Computed values

orthorhombic CdCuCsS2 (No. 67) was studied in HSE06, where its calculated minimum direct energy gap equals 3.43 eV, its crystal density equals 4.42 g cm⁻³ and its E_hull (compound itself excluded from the hull) equals 6 meV atom⁻¹.
NaCl-type barium polonide was studied in HSE06, where its calculated minimum direct energy gap equals 2.59 eV and its bandgap calculated with spin–orbit coupling (SOC) equals 1.31 eV.
orthorhombic BeCdSe2 (No. 33) was studied in r²SCAN+rVV10, where its calculated minimum direct energy gap equals 2.38 eV.
LaOSe (Cmce) was studied in HSE06+D3, where its calculated minimum direct energy gap equals 2.33 eV, its bandgap calculated with spin–orbit coupling (SOC) equals 1.39 eV, its crystal density equals 6.47 g cm⁻³ and its E_hull (compound itself excluded from the hull) equals 8 meV atom⁻¹.
Within HSE06, beta-yttrium fluorosulfide is found to have a calculated minimum direct energy gap of 4.36 eV.
Within HSE06, rhombohedral ZnCdSeS (No. 160) is found to have a calculated minimum direct energy gap of 1.63 eV, a crystal density of 4.94 g cm⁻³ and an E_hull (compound itself excluded from the hull) of 81 meV atom⁻¹. In experiments on Cd0.5Zn0.5S0.5Se0.5 (wurtzite, P63mc), the band gap is 2.45 eV (film, 300 K, optical transmission).
Within HSE06, AgCu2AsS4 (Pmn21) is found to have a calculated minimum direct energy gap of 1.55 eV, a bandgap calculated with spin–orbit coupling (SOC) of 1.54 eV, a crystal density of 4.59 g cm⁻³ and an E_hull (compound itself excluded from the hull) of -1 meV atom⁻¹.
orthorhombic Ti2Cd3O7 (No. 36) was studied in HSE06, where its calculated minimum direct energy gap equals 3.61 eV, its crystal density equals 6.48 g cm⁻³ and its E_hull (compound itself excluded from the hull) equals 43 meV atom⁻¹.